compound & space group & method & result & observed \\
\hline
4H-tin disulfide & - & HSE06 hybrid DFT & computed band gap 1.96 eV & band gap = 2.22 eV (4-layer polytype, optical absorption) \\
BeMgSe$_2$ & R-3m, no. 166 & DFT (PBEsol) & formation enthalpy -0.75 eV/atom & - \\